First-principles data

When TiNbSi$_{2}$ (space group Immm) (+1% equibiaxial strain in (001), other strain components zero) is calculated with optB86b-vdW, the average DOS within approximately ±0.2 eV of the Fermi level is 0.480 states/eV per atom and the average v$_{F}$ is 5.405 10⁵ m/s. In experiments on TiFe2 (P63/mmc), the ordered moment is 1.4 μB (for Fe, the largest, on the 6h site, at 4 K). We ran PBEsol on C14 Laves phase TiFe$_{2}$ (space group P6$_{3}$/mmc) (+2% axial strain in the [11$\bar{2}$0] direction) and found that its average DOS within approximately ±0.4 eV of the Fermi level is 1.310 states/eV per atom, its spin polarisation near the Fermi level is -10.70 %, its highest spin magnetic moment among all atomic sites is 1.012 μ_B, its strain energy per atom is 3.183 meV/atom and its uniaxial tensile stress (negative in compression) is 4.454 GPa. As measured, unstrained GaN (wurtzite, P63mc) has a band gap of 3.5 eV (300 K). We ran HSE06@PBE on wurtzite gallium mononitride (+2.4% axial strain in the [1$\bar{1}$00] direction) and found that its calculated band gap is 3.05 eV. When Al$_{4}$C$_{2}$Ge (space group R3m) (under 6 GPa pressure) is calculated with r²SCAN, the mean atomic volume is 13.5 Å3/atom. In experiments on unstrained YPO4 (I41/amd), the optical gap is 8.55 eV (powder, 7 K, exciton peak in VUV luminescence excitation spectrum). When zircon-type yttrium(III) phosphate (sheared by +4.5% between the [100] and [001] axes) is calculated with HSE06@PBE, the calculated minimum vertical band gap is 8.041 eV. We ran MACE-MPA-0 (machine-learned potential) on CaPbHf$_{2}$O$_{6}$ (space group P4/mmm) and found that its second-order elastic constant C$_{44}$ is 62.56 GPa, its Hill-averaged Poisson ratio is 0.289, its longitudinal sound velocity v$_{l}$ (polycrystalline) is 5.831 km/s, its transverse acoustic velocity v$_{T}$ in polycrystalline form is 3.177 km/s and its θ$_{D}$ from elastic constants is 437.1 K. When Hf3ZrN4 (space group Cmmm) (+1.5% biaxial strain in the (001) plane, other dimensions held) is calculated with PBE, the average DOS within approximately ±0.2 eV of the Fermi level is 0.305 states/eV per atom. When Mg$_{2}$ZnSTe$_{2}$ (space group P3m1) is calculated with PBE, the CBM effective mass is 0.16 m₀. We ran HSEsol on ZrSiO$_{4}$ (zirconium(IV) silicate) (space group F$\bar{4}$3m) (using the GeSiO$_{4}$ cell parameters) and found that its calculated minimum vertical band gap is 6.684 eV. When NiAuSn$_{8}$ (space group C222) is calculated with LAK, the calculated band gap is 0.00 eV. Measurements on unstrained NaH (Fm-3m) find a volume of 14.53 Å³/atom (diffraction). We ran PBE on NaH (sodium hydride) (space group Fm$\bar{3}$m) (-1% biaxial strain parallel to (001)) and found that its mean atomic volume is 14.0 Å3/atom. Experiment gives unstrained ZrTe (Pnma) a volume of 24.20 Å³/atom (293 K, diffraction). When MnP-type zirconium monotelluride (+0.5% axial strain in the [100] direction) is calculated with PET-MAD-S 1.6 (machine-learned potential), the mean atomic volume is 24.9 Å3/atom. When MnFe$_{2}$Co$_{2}$Ni$_{7}$ (space group Pmmm) (-1% biaxial strain parallel to (001)) is calculated with MEAM (force field), the strain energy per atom is 1.929 meV/atom and the direction-averaged in-plane stress σ$_{ip}$ (positive for tension) is -2.780 GPa. When GaAlSb2 (space group R3m) is calculated with PET-MAD-S 1.6 (machine-learned potential), the bulk modulus B is 50 GPa. When ordered Sc$_{0.5}$In$_{0.5}$N (space group C2/m) (sheared by +2.25% between the [001] and [010] axes) is calculated with PBEsol, the strain energy per atom is 2.145 meV/atom and the stress in shear is 2.578 GPa. When CuGaI$_{4}$ (space group I$\bar{4}$) (+1.5% biaxial strain parallel to (001)) is calculated with LDA, the orientationally averaged effective hole mass (harmonic average) is 0.738 m₀. When Ru3Pt (space group Pmm2) (-0.8% uniaxial strain along [010]) is calculated with PBEsol, the lattice parameter a is 2.723 Å, the lattice constant b is 4.269 Å, the lattice constant c is 4.705 Å, the density is 15.13 g/cm3, the average nearest-neighbor distance ⟨d$_{NN}$⟩ is 2.640 Å and the minimum first-shell coordination distance d$_{min}$ of Ru is 2.631 Å. When MnP-type FeP (space group Pnma) is calculated with PBEsol (remark: not the ground state), the first-shell Fe bond distance (max.) is 2.305 Å. We ran PBE on ordered AlAs$_{0.5}$Sb$_{0.5}$ (space group P$\bar{4}$m2) (-1% axial strain in the [110] direction) and found that its lowest zone-center optical phonon frequency (negative if imaginary) is 79.98 1/cm. We ran PBE+U on La$_{3}$NiO$_{6}$ (space group Cmc2$_{1}$) and found that its E$_{form}$ is -3.15 eV atom⁻¹. We ran LDA on Al$_{3}$B$_{5}$N$_{8}$ (space group Pmm2) and found that its mean atomic volume is 9.7 Å3/atom. When Cr6BC3 (space group Amm2) is calculated with PBE, the magnetization M is 0.00 μB/atom. When LuAlSi$_{2}$O$_{7}$ (space group C2/c) is calculated with r²SCAN, the E$_{form}$ is -3.25 eV atom⁻¹. When ordered Hf$_{0.25}$Ti$_{0.75}$Si (space group P2$_{1}$/m) (P21/m-type order, 40% pairs of dissimilar atoms) is calculated with RPBE (remark: doubtful: it includes the strain energy of another functional's geometry), the E − E(Pm ordering) is 3.573 meV/atom.